When the (100) surface plane of MgTe [P4_2/mnm] (15.5 Å thin film) is calculated with DFT-PBEsol, the ionization potential is 6.08 eV.
We ran DFT (r2SCAN) on Ga at the Si position in johannsenite (MnCaSi2O6) (1 out of 8) (remark: not the ground state) and found that its net magnetic moment of the simulation cell (spin only) is 19 μ_B and its maximum site-projected spin moment is 4.344 μ_B.
When La at the Ca position in Ga4Ca [I4/mmm] (1 out of 9) is calculated with r2SCAN+SOC (remark: doubtful: it includes the strain energy of another functional's geometry), the energy of substitution is -0.81 eV.
We ran DFT (r2SCAN) on a thin film exposing the (110) face of InCuAuHf (≈9 Å thick, Cu → Ni substitution at the outermost Cu sites) and found that its DOS near E_F (about ±0.2 eV) is 0.581 states/eV per atom.
When La substituting for Ba in BaCuSi2P3 [P21/m] (1 in 6) is calculated with DFT (r2SCAN), the energy of substitution is 0.92 eV.
When a neutral Ge-on-Ir antisite defect in IrMgSrGe2 [I-4m2] (vs. pure elements, 25 atoms/cell) is calculated with optB88-vdW (remark: doubtful: it includes the strain energy of another functional's geometry), the defect formation enthalpy ΔH_f is 0.35 eV.
When TiAuAl2 [P4/mmm] is calculated with EAM (force field) (remark: doubtful: it relaxed to a cell whose proportions differ from the given one's by over 8%), the B_0 is 74 GPa.
We ran TM on the neutral Sn vacancy (site 1 of 2) in Sn3InAg12 [P4/mmm] (vs. pure elements, 32 atoms/cell) (remark: doubtful: it includes the strain energy of another functional's geometry) and found that its defect formation enthalpy ΔH_f is 1.54 eV.
When the (001) surface plane of cementite-type Cr3C (8.9 Å thin film) is calculated with DFT (r2SCAN), the theoretical VBM–CBM gap is 0.00 eV.
We ran vdW-DF3-opt2 on rock salt SnSe and found that its atomic volume is 27.2 A^3/atom. Experiment gives SnSe (Fm-3m) a volume of 27.27 Å³/atom (diffraction).
When rhombohedral Y2Fe17 [R-3m] is calculated with DFT (r2SCAN), the DOS near E_F (about ±0.4 eV) is 0.598 states/eV per atom, the spin polarization around the Fermi energy is -52.87 % and the maximum site-projected spin moment is 2.916 μ_B. Measurements on it find an ordered moment of 1.94 μB (for Fe, 10 K, neutron powder diffraction).
We ran AM05 on Ba8Zn4N4SbAs2P [Cm] (remark: doubtful: it includes the strain energy of another functional's geometry) and found that its E_f is -0.87 eV atom⁻¹.
When the (100) surface plane of NaCsTe [P4/nmm] (5.2 Å thin film) is calculated with r2SCAN+D4, the theoretical lowest direct band-gap energy E_dir is 2.197 eV.
When a neutral Hf-on-Fe antisite defect in FeV3Hf2 [R-3m] (supercell size: 24 atoms) is calculated with hybrid DFT (HSE06), the DOS near E_F (about ±0.4 eV) is 0.725 states/eV per atom.
When Mn at the Mo position (next to 6 Al and 8 Mo) in Al3Mo4 [I4/mmm] (1 out of 20) is calculated with MACE-MPA-0 (machine-learned potential), the energy of substitution is 0.26 eV.
When the (10-10) surface plane of ordered CaMg1.5Zn0.5 [P6_3/mmc] (10.6 Å thin film) is calculated with DFT-PBEsol, the theoretical VBM–CBM gap is 0.00 eV.